Computed values

HgHfTiAg [Cmm2] was studied in DFT-PBEsol, where its bulk modulus B equals 119 GPa.
FeAsSe (010) [P21/c] (5.8 Å film) was studied in DFT (LDA), where its calculated lowest direct bandgap equals 0.206 eV. Experiment gives bulk FeAsSe (P21/c) a band gap of 0.6 eV (Arrhenius slope of resistivity).